First-principles data

Calculations on ordered Cd0.5Zn0.5S0.5Se0.5 [P3m1, trigonal] (under biaxial strain of +0.75% in the (0001) plane) with PET-MAD-S 1.6 (machine-learned potential) yield a strain energy per atom of 0.835 meV per atom and an average of the two in-plane principal stresses (tension taken as positive) of 0.747 GPa.
Calculations on 2H-WSe2 [P63/mmc] (+2.4% biaxial strain in the (0001) plane) with PBE+D3(BJ) yield a mean atomic volume of 20.6 Å3/atom. Experiment gives unstrained WSe2 (P63/mmc) a volume of 20.26 Å³/atom (diffraction).
Calculations on Cs2Al2SO3 [R-3m, rhombohedral] with PBE yield a lattice parameter a of 5.839 Å, a unit cell dimension c of 17.03 Å, a theoretical density of 3.962 g cm⁻³ and a mean NN distance of 2.255 Å.
Calculations on Zn4HfGeSi2N8 [P1, triclinic] with PET-OMat-S (machine-learned potential) yield a Hill shear modulus of 85.33 GPa, an aggregate Young's modulus Y (VRH) of 218.0 GPa, a Poisson's ratio (Voigt–Reuss–Hill average) of 0.277, a polycrystalline longitudinal elastic wave velocity vl of 6.752 km s⁻¹, a transverse elastic wave velocity in the polycrystal of 3.748 km s⁻¹ and a Debye temperature ΘD from the average sound velocity of 548.5 K.
Calculations on ordered Mg0.5Zn0.5O [R-3m, rhombohedral] ((0001) biaxial strain, ε∥ = +2%, ε⊥ = 0) with PBE (remark: without LO-TO splitting) yield a highest phonon wavenumber at q = 0 (without LO–TO splitting) of 497 cm-1.
Calculations on In5GaTe2Se4 [P3m1] (+3.6% biaxial strain in the (0001) plane, other dimensions held) with PBE+D3(BJ) yield a mean NN distance of 2.735 Å, a minimum first-shell distance around Ga of 2.634 Å and a largest Ga–ligand distance in the first coordination shell of 2.661 Å.
Calculations on Nb2MoReS8 [Pmm2] (+1.6% uniaxial strain along [100]) with PBE+D3(BJ) yield an electronic density of states near the Fermi level (within about 0.4 eV) of 0.244 states/eV per atom, a strain energy per atom of 2.561 meV per atom and a uniaxial normal stress (compression negative) of 3.036 GPa.
Calculations on ordered Ba0.5Sr0.5PbO3 [Imm2, orthorhombic] (applied [100]–[010] shear of +3%) with WC yield a directionally averaged hole effective mass (harmonic mean) of 2.073 m0, a strain energy per atom of 1.187 meV per atom and a shearing stress of 0.829 GPa.
With revPBE, we obtain for cubic BaZrO3 [Pm-3m] (-1.2% uniaxial strain along [111]) a directionally averaged hole effective mass (harmonic mean) of 1.268 m0, a strain energy per atom of 1.465 meV per atom and a uniaxial normal stress (compression negative) of -2.580 GPa.
Calculations on Hf2CN [R-3m, rhombohedral] with vdW-DF2 yield a mean atomic volume of 12.8 Å3/atom.
With r2SCAN, we obtain for AlInGa2S6 [R3] (+1.5% uniaxial strain along [11-20]) a theoretical VBM–CBM gap of 1.60 eV.
Calculations on CsCl-type LiAg [Pm-3m] (-2% uniaxial strain along [110]) with PBEsol yield a minimum optical phonon frequency ω_min at the Γ point (imaginary modes negative) of 330.7 cm-1.
Calculations on Zn2NCl [P3m1, trigonal] with AM05 (remark: doubtful: the gap is so narrow that the bands may be inverted) yield an electron band mass of 0.08 m0.
Calculations on marcasite-type OsP2 (+1.6% uniaxial deformation along [010]) with r2SCAN yield a mean atomic volume of 14.9 Å3/atom. Experiment gives unstrained OsP2 (Pnnm) a volume of 14.64 Å³/atom (diffraction).
Calculations on Ni5AuSn2 [Amm2, orthorhombic] with PBEsol yield a theoretical density of 11.26 g cm⁻³, a mean NN distance of 2.569 Å, a lattice parameter a of 4.303 Å, a lattice parameter b of 5.481 Å, a unit cell dimension c of 9.100 Å and an average distance from the Au site to its 12 nearest neighbors of 2.684 Å.
Calculations on Co3NiSi4 [R3, rhombohedral] with r2SCAN yield a mean atomic volume of 10.6 Å3/atom.
Calculations on LaMnZn2 [P4/mmm, tetragonal] with PBE yield a net magnetization of 0.82 μ_B/atom.
Calculations on TaNbC [P3m1, trigonal] (under biaxial strain of -1.5% in the (11-20) plane) with PBE yield a mean atomic volume of 13.8 Å3/atom.
With HSE06@PBE, we obtain for rutile MgF2 [P42/mnm] (at 7.5 GPa) a theoretical lowest direct bandgap of 9.871 eV. As measured, MgF2 (P42/mnm) at ambient pressure has a band gap of 12.4 eV (reflectance).
With r2SCAN, we obtain for Y2Ga3N5 [I4/mmm, tetragonal] a mean atomic volume of 12.0 Å3/atom.
With PET-OMat-S (machine-learned potential), we obtain for BiFeAl2O6 [R3, rhombohedral] (remark: not the ground state) a minimum optical phonon frequency ω_min at the Γ point (imaginary modes negative) of 127.7 cm-1.
Calculations on MoCu [P4/nmm, tetragonal] (at the lattice parameters of TiCu) with WC yield an electronic density of states near the Fermi level (within about 0.2 eV) of 0.652 states/eV per atom and a ⟨vF⟩ of 3.622 10⁵ m/s.
With SevenNet-0 (machine-learned potential), we obtain for In2AlAs2Sb [P3m1, trigonal] (under an applied pressure of 2 GPa) a mean atomic volume of 28.5 Å3/atom.
Calculations on Rb2SnF6 [P-3m1, trigonal] (at the lattice parameters of Rb2GeF6) with PBE yield a minimum optical phonon frequency ω_min at the Γ point (imaginary modes negative) of 62.77 cm-1, a relative permittivity εr (electronic contribution, averaged over directions) of 2.178, a mean long-wavelength refractive index of 1.476 and a birefringence (ne − no) of -0.014.